Computed values

compound & symmetry & system & theory & remark & result & experiment \\
\hline
Ge2SSe & R-3m & - & DFT-LDA & - & elastic constant C44 77.97 GPa; Poisson's ratio (Hill average) 0.194; longitudinal speed of sound in a polycrystal 5.224 km/s; transverse speed of sound in a polycrystal 3.220 km/s; elastic Debye temperature 391.3 K & - \\
ordered Sn0.1Si0.4Ge0.5 & R3m & - & MACE-MPA-0 (machine-learned potential) & - & elastic constant C44 30.25 GPa & - \\
HfNb4C5 & R-3m & - & MACE-MPA-0 (machine-learned potential) & - & elastic constant C44 208.9 GPa; Poisson's ratio (Hill average) 0.261; longitudinal speed of sound in a polycrystal 8.025 km/s; transverse speed of sound in a polycrystal 4.564 km/s; elastic Debye temperature 667.2 K & - \\
NbAs & I4_1md & - & DFT-LDA & - & elastic constant C44 91.25 GPa & - \\
NaAg2PS4 & I-42m & - & SevenNet-l3i5 (machine-learned potential) & - & elastic constant C44 14.79 GPa & - \\
ordered Cd0.5Hg0.25Zn0.25Se & P3m1 & - & Stillinger-Weber (force field) & - & elastic constant C44 22.47 GPa; Poisson's ratio (Hill average) 0.295; longitudinal speed of sound in a polycrystal 3.811 km/s; transverse speed of sound in a polycrystal 2.053 km/s; elastic Debye temperature 229.1 K & - \\
YSc2In2N5 & R3m & - & PET-OMat-S (machine-learned potential) & - & elastic constant C44 77.14 GPa; Poisson's ratio (Hill average) 0.265; longitudinal speed of sound in a polycrystal 6.895 km/s; transverse speed of sound in a polycrystal 3.901 km/s; elastic Debye temperature 552.9 K & - \\
ordered YSc0.5In0.5N2 & R3m & - & PET-MAD-S 1.6 (machine-learned potential) & - & elastic constant C44 90.70 GPa; Poisson's ratio (Hill average) 0.241; longitudinal speed of sound in a polycrystal 7.047 km/s; transverse speed of sound in a polycrystal 4.114 km/s; elastic Debye temperature 573.4 K & - \\
Ni2Cu3Ag3 & P-6m2 & - & PET-OMat-S (machine-learned potential) & - & elastic constant C44 20.45 GPa & - \\
ordered Ta0.5Nb0.5C & P-6m2 & - & MACE-MPA-0 (machine-learned potential) & - & elastic constant C44 108.4 GPa; Poisson's ratio (Hill average) 0.375; longitudinal speed of sound in a polycrystal 6.400 km/s; transverse speed of sound in a polycrystal 2.859 km/s; elastic Debye temperature 407.8 K & - \\
H2FeO2 & P-3m1 & - & rVV10 & - & elastic constant C44 27.21 GPa; largest spin moment on one atom 3.611 μB; Poisson's ratio (Hill average) 0.267 & ordered moment = 3.5 μB (for Fe, 10 K, neutron powder diffraction) \\
HfTa2Nb2N5 & I4mm & - & SevenNet-0 (machine-learned potential) & - & elastic constant C44 70.46 GPa & - \\
In2AlP2As & P3m1 & - & PET-OMAD-S (machine-learned potential) & - & elastic constant C44 25.96 GPa & - \\
alpha-Ti & P63/mmc & - & MEAM (force field) & - & elastic constant C44 42.18 GPa; Poisson's ratio (Hill average) 0.318; longitudinal speed of sound in a polycrystal 6.148 km/s; transverse speed of sound in a polycrystal 3.176 km/s; elastic Debye temperature 407.0 K & C44 = 46.5 GPa (experimental value quoted from Landolt-Börnstein), Poisson's ratio = 0.34 (>99% pure), longitudinal speed of sound = 5.99 km/s (298 K), transverse speed of sound = 3.1 km/s (iodide titanium crystal bar), Debye temperature = 425 K (calorimetric, low-temperature specific heat) \\
In3P2As & I-4m2 & - & PET-OMAD-S (machine-learned potential) & - & elastic constant C44 39.20 GPa; Poisson's ratio (Hill average) 0.295; Vickers hardness (empirical estimate) 4.397 GPa; longitudinal speed of sound in a polycrystal 4.450 km/s; transverse speed of sound in a polycrystal 2.399 km/s; elastic Debye temperature 268.0 K & - \\
CsGeCl3 & R3m & - & PET-OMAD-S (machine-learned potential) & - & elastic constant C44 11.43 GPa; Poisson's ratio (Hill average) 0.205; longitudinal speed of sound in a polycrystal 2.545 km/s; transverse speed of sound in a polycrystal 1.550 km/s; elastic Debye temperature 164.4 K & - \\
LiRhAl2 & Fm-3m & on the lattice of LiRhGa2 & r2SCAN meta-GGA & - & elastic constant C44 104.9 GPa; Poisson's ratio (Hill average) 0.281; longitudinal speed of sound in a polycrystal 6.504 km/s; transverse speed of sound in a polycrystal 3.590 km/s; elastic Debye temperature 499.6 K & - \\
ordered Sn0.25Ge0.375Si0.375 & P3m1 & - & SevenNet-l3i5 (machine-learned potential) & - & elastic constant C44 22.14 GPa; Poisson's ratio (Hill average) 0.311; Vickers hardness (empirical estimate) 3.787 GPa; longitudinal speed of sound in a polycrystal 4.529 km/s; transverse speed of sound in a polycrystal 2.370 km/s; elastic Debye temperature 269.6 K & - \\
CdSiSb2 & P3m1 & - & PET-MAD-S 1.6 (machine-learned potential) & - & elastic constant C44 15.12 GPa; Poisson's ratio (Hill average) 0.355; longitudinal speed of sound in a polycrystal 3.506 km/s; transverse speed of sound in a polycrystal 1.661 km/s; elastic Debye temperature 176.9 K & - \\
Rb3Cl2Br & P-6m2 & - & PET-MAD-S 1.6 (machine-learned potential) & - & elastic constant C44 6.66 GPa & - \\
ZnHfO3 & R3c & - & SevenNet-0 (machine-learned potential) & - & elastic constant C44 70.18 GPa; Poisson's ratio (Hill average) 0.326; longitudinal speed of sound in a polycrystal 5.821 km/s; transverse speed of sound in a polycrystal 2.959 km/s; elastic Debye temperature 433.3 K & - \\
fcc Cu & - & - & revPBE & - & elastic constant C44 73.50 GPa; Poisson's ratio (Hill average) 0.334; longitudinal speed of sound in a polycrystal 4.715 km/s; transverse speed of sound in a polycrystal 2.356 km/s; elastic Debye temperature 340.8 K & C44 = 75 GPa (from elastic measurements), Poisson's ratio = 0.34 (fcc, 298 K), longitudinal speed of sound = 4800 m/s, or 4.8 km/s (ultrasound), transverse speed of sound = 2325 m/s (293 K), Debye temperature = 315 K (3-layer polytype, calorimetric, Debye curve fitted where Cm = half of 3R) \\
NbC & P-6m2 & - & PET-OMAD-S (machine-learned potential) & - & elastic constant C44 68.82 GPa & - \\
ordered RuGe0.75Si0.25 & R3 & - & PET-MAD-S 1.6 (machine-learned potential) & - & elastic constant C44 57.01 GPa & - \\
Ga6PAs5 & P3m1 & - & GFN1-xTB (tight binding) & - & elastic constant C44 26.02 GPa; Poisson's ratio (Hill average) 0.288; Vickers hardness (empirical estimate) 4.322 GPa; longitudinal speed of sound in a polycrystal 4.482 km/s; transverse speed of sound in a polycrystal 2.445 km/s; elastic Debye temperature 282.2 K & - \\
ScAlO3 & R32 & - & MACE-MPA-0+D3(BJ) (machine-learned potential) & - & elastic constant C44 94.56 GPa; Poisson's ratio (Hill average) 0.281; longitudinal speed of sound in a polycrystal 9.201 km/s; transverse speed of sound in a polycrystal 5.078 km/s; elastic Debye temperature 778.7 K & ScAlO3 (perovskite, Pnma): longitudinal speed of sound = 10.08 km/s (isotropic aggregate), transverse speed of sound = 5.72 km/s (isotropic aggregate) \\
Ga6PAs2Sb3 & P3m1 & - & PET-OMat-S (machine-learned potential) & - & elastic constant C44 28.96 GPa; Poisson's ratio (Hill average) 0.246; Vickers hardness (empirical estimate) 4.765 GPa; longitudinal speed of sound in a polycrystal 4.298 km/s; transverse speed of sound in a polycrystal 2.496 km/s; elastic Debye temperature 277.1 K & - \\
Ta4AlGeC2 & P-6m2 & - & PET-OMat-S (machine-learned potential) & - & elastic constant C44 140.4 GPa & - \\
Al2Au & Fm-3m & with the lattice vectors of Al2Cu & DFT (PBEsol) & - & elastic constant C44 55.85 GPa; Poisson's ratio (Hill average) 0.399; longitudinal speed of sound in a polycrystal 5.521 km/s; transverse speed of sound in a polycrystal 2.259 km/s; elastic Debye temperature 304.2 K & unstrained Al2Au (Fm-3m): Debye temperature = 192 K (from 197Au recoil-free fraction, Mössbauer recoil-free fraction) \\
SrPb3S2Se2 & R-3m & - & PET-OMAD-S (machine-learned potential) & - & elastic constant C44 41.78 GPa & - \\
MnNiSeTe & P3m1 & - & PET-OMat-S (machine-learned potential) & - & elastic constant C44 19.34 GPa; Poisson's ratio (Hill average) 0.392; longitudinal speed of sound in a polycrystal 3.797 km/s; transverse speed of sound in a polycrystal 1.602 km/s; elastic Debye temperature 202.9 K & - \\
B2NP & P-6m2 & - & GFN1-xTB (tight binding) & doubtful: it relaxed to a cell whose proportions differ from the given one's by over 8% & elastic constant C44 4.26 GPa; Poisson's ratio (Hill average) 0.423 & - \\